First-principles data

formula	symmetry	functional	volume [A^3/atom]	experiment
intermetallic CeZr$_{2}$Mo$_{6}$	P-3m1	PBE	18.9	-
Pd3Tl	R-3m	r2SCAN	16.6	Pd3Tl (I4/mmm): volume 16.11 Å³/atom (diffraction)
ThCr2Si2-type BaRh$_{2}$As$_{2}$	-	r²SCAN+rVV10	21.1	-
Zr2InN	P63/mmc	r2SCAN	17.5	-